Simulation summary

Q: What does PBEsol give for Pb$_{3}$S$_{2}$Se (C2/m)?
A: The bulk modulus B is 58 GPa.

Q: What does PBE give for B32 ZnLi (111) (film 10.5 angstroms in thickness) (remark: doubtful: it includes the strain energy of another functional's geometry)?
A: The surface energy γ is 0.79 J m-2.

Q: What does r2SCAN give for N substituting for O in WO3 (Pm-3m) (16.7% N) (remark: doubtful)?
A: The maximum local spin moment is 0.598 μB.

Task: estimate the PBEsol result for a Ge-on-Al substitution (GeAl) in Al$_{4}$ZnMgO$_{8}$ (I$\bar{4}$m2) (1-in-8 replacement).
Answer: substitution energy 5.70 eV

Task: estimate the PBE result for Si$_{4}$O$_{7}$N (P1) (intermediate defect pair).
Answer: total spin moment per cell 2 μB, maximum local spin moment 0.519 μB and pair association energy (negative favors association) -0.034 eV

Q: What does PBE give for ordered Ge$_{0.8}$Si$_{0.2}$ (C2/m)?
A: The computed E$_{g}$ is 0.44 eV.
Measurements on Ge0.8Si0.2 (diamond, random alloy, Fd-3m) find a band gap of 0.85 eV (300 K).

Task: estimate the r2SCAN result for a neutral O interstitial in WTi7N8 (P-3m1) (32-atom cell).
Answer: density of states within about 0.4 eV of the Fermi energy 0.424 states/eV per atom

Task: estimate the RPBE result for a neutral Se vacancy (next to 3 W) in TaW2SnSe3S5 (P3m1) (48-atom cell).
Answer: density of states within about 0.4 eV of the Fermi energy 0.328 states/eV per atom

Q: What does r2SCAN give for a Sb-on-Ge substitution (SbGe) in ordered PtGe$_{0.5}$Si$_{0.5}$ (Pmc2$_{1}$) (1-in-8 replacement)?
A: The density of states within about 0.4 eV of the Fermi energy is 0.248 states/eV per atom.

Task: estimate the PET-OMat-S (machine-learned potential) result for Si$_{3}$C (Imm2).
Answer: volume 15.0 A^3/atom

Q: What does PBEsol give for ordered Mg$_{0.5}$Cd$_{0.5}$S (110) (P4/mmm) (film 10.6 angstroms in thickness)?
A: The surface energy γ is 0.40 J m-2.

Q: What does SevenNet-l3i5 (machine-learned potential) give for NbTaO$_{5}$ (Amm2)?
A: The formation energy is -2.68 eV atom⁻¹.

Task: estimate the r2SCAN result for a neutral vacant Ti site (VTi) in NbTiB$_{4}$ (P6/mmm) (simulation box of 24 atoms).
Answer: density of states within about 0.4 eV of the Fermi energy 0.164 states/eV per atom

Q: What does rSCAN give for the (11-20) surface of Ga2Al3As5 (R3m) (8.1 Å film) (remark: doubtful: it includes the strain energy of another functional's geometry)?
A: The surface energy γ is 0.78 J m-2.

Q: What does rigid-ion Morse (force field) give for TiZrBa$_{2}$O$_{6}$ (Fm$\bar{3}$m)?
A: The volume is 13.7 A^3/atom.

Task: estimate the r2SCAN result for the (10-10) surface of MoN (P63/mmc) (5.0 Å film).
Answer: density of states within about 0.2 eV of the Fermi energy 0.453 states/eV per atom